Q: What does PBEsol give for the magnesium zinc telluride MgZn2Te3 (space group I-4m2, tetragonal) (remark: without LO-TO splitting)?
A: The highest zone-center phonon frequency is 285 cm⁻¹.

Q: What does PET-OMat-S (machine-learned potential) give for Fe9Al2Zn (space group P-3m1) (remark: without LO-TO splitting)?
A: The highest zone-center phonon frequency is 356 cm⁻¹.

Task: estimate the r2SCAN result for the iron germanide Fe5Ge2 (space group C2/m, monoclinic) (spin-unpolarized).
Answer: lattice constant a 7.815 Å, lattice constant b 3.480 Å, lattice constant c 5.687 Å, density 9.173 g/cm³ and mean distance to the nearest neighbour 2.435 Å

Q: What does r2SCAN+D3(BJ) give for the zirconium titanium sulfide ZrTiS4 (space group C2/m, monoclinic)?
A: The lattice constant a is 13.04 Å, the lattice constant b is 3.543 Å, the lattice constant c is 6.138 Å, the density is 3.542 g/cm³, the mean distance to the nearest neighbour is 2.456 Å and the β of the conventional cell is 117.9 °.

Q: What does PBEsol give for Mn2InGa (space group P4/mmm)?
A: The density of states within about 0.2 eV of the Fermi level is 0.511 states/eV per atom, the mean Fermi velocity is 4.739 10⁵ m/s, the spin polarisation near the Fermi level is -32.63 %, the largest spin moment on one atom is 2.656 μB, the magnetocrystalline anisotropy (positive for an easy axis) is 0.238 meV/atom and the magnetocrystalline anisotropy per volume (positive for an easy axis) is 2.611 MJ/m³.

Q: What does MS2 give for GaAl4BP6 (space group Cm)?
A: The calculated smallest direct gap is 1.603 eV.

Q: What does HSE06@PBE give for the gallium aluminum nitride GaAlN2 (space group Cm, monoclinic) (biaxial ε∥ = -0.8%, (001) plane)?
A: The calculated smallest direct gap is 4.348 eV.

Q: What does PBEsol give for the zinc indium antimonide Zn2InSb2 (space group I4/mmm, tetragonal)?
A: The volume is 23.7 Å³ per atom.

Q: What does r2SCAN give for AlSiSb (space group P3m1) (-3% biaxial strain in the (11-20) plane)?
A: The lattice constant a is 4.114 Å, the lattice constant c is 10.09 Å, the density is 3.874 g/cm³, the mean distance to the nearest neighbour is 2.496 Å, the shortest distance from Si to its first shell of neighbours is 2.413 Å and the longest distance from Si to its first shell of neighbours is 2.560 Å.

Task: estimate the PBEsol+U+SOC result for the plutonium fluoride PuF3 (space group P6_3/mmc, hexagonal).
Answer: largest spin moment on one atom 4.702 μB and largest orbital moment on one atom, in size 2.597 μB

Q: What does rSCAN give for MgHgZn3S5 (space group Imm2)?
A: The hole mass (harmonic mean over directions) is 0.512 m_e.

Task: estimate the r2SCAN result for intermetallic Ti3Cu4 (space group I4/mmm, tetragonal).
Answer: formation energy -0.14 eV per atom
Measurements on it find a formation enthalpy of -68 kJ/mol (calorimetry).

Q: What does HSE06+D3(BJ) give for ZrV3S3Se5 (space group Cm, monoclinic)?
A: The largest spin moment on one atom is 1.610 μB.

Q: What does PET-OMat-S (machine-learned potential) give for intermetallic La2FeIr4Sn3 (space group P-4m2, tetragonal)?
A: The elastic constant C44 is 29.11 GPa, the Poisson's ratio (Hill average) is 0.391, the longitudinal speed of sound in a polycrystal is 3.795 km/s, the transverse speed of sound in a polycrystal is 1.605 km/s and the elastic Debye temperature is 194.7 K.

Q: What does PBEsol give for intermetallic Pd2NiSn (space group P4/mmm, tetragonal)?
A: The lowest optical phonon at the zone centre (negative if imaginary) is 114.8 cm⁻¹.

Q: What does HISS give for intermetallic IrMn (space group P4/mmm, tetragonal)?
A: The density of states within about 0.4 eV of the Fermi level is 0.684 states/eV per atom and the largest spin moment on one atom is 4.054 μB.

Q: What does PBEsol give for MgY2Ni9 (space group R3m)?
A: The lattice constant a is 4.841 Å, the lattice constant c is 23.67 Å, the density is 7.573 g/cm³, the mean distance to the nearest neighbour is 2.499 Å, the shortest distance from Ni to its first shell of neighbours is 2.391 Å and the longest distance from Ni to its first shell of neighbours is 2.445 Å.

Task: estimate the PET-MAD-S 1.6 (machine-learned potential) result for AuGeSb (space group P213).
Answer: shear modulus (Hill average) 37.19 GPa, Young's modulus (Hill average) 97.90 GPa, elastic constant C11 145.1 GPa, elastic constant C12 60.60 GPa, elastic constant C44 34.16 GPa and Poisson's ratio (Hill average) 0.316

Q: What does TASK give for BSe (space group R-3m, rhombohedral)?
A: The hole mass (harmonic mean over directions) is 0.633 m_e.

Q: What does PET-MAD-S 1.6+D3(BJ) (machine-learned potential) give for the indium niobium fluoride InNbF8 (space group Amm2, orthorhombic)?
A: The volume is 12.3 Å³ per atom.

Task: estimate the PBEsol result for the mercury beryllium sulfide Hg3Be2S5 (space group R3m, rhombohedral) (uniaxial ε_[0001] = -3%, ε⊥ = 0).
Answer: hole mass (harmonic mean over directions) 0.186 m_e, energy relative to the unstrained cell 9.707 meV/atom and uniaxial stress, positive in tension -5.021 GPa

Task: estimate the LDA result for the manganese hafnium zirconium sulfide Mn2HfZr2S8 (space group C2/m, monoclinic).
Answer: net magnetic moment 0.73 μB per atom

Q: What does PBEsol give for the iron palladium antimonide FePd6Sb (space group P4/mmm, tetragonal) (biaxial ε∥ = +1.5%, (001) plane)?
A: The lattice constant a is 3.983 Å, the lattice constant c is 7.646 Å, the density is 11.18 g/cm³, the mean distance to the nearest neighbour is 2.730 Å, the shortest distance from Fe to its first shell of neighbours is 2.702 Å and the longest distance from Fe to its first shell of neighbours is 2.816 Å.

Task: estimate the r2SCAN+D3(BJ)-ATM result for Cu4Si (space group I4/m) (+0.5% uniaxial strain along [110]).
Answer: volume 11.5 Å³ per atom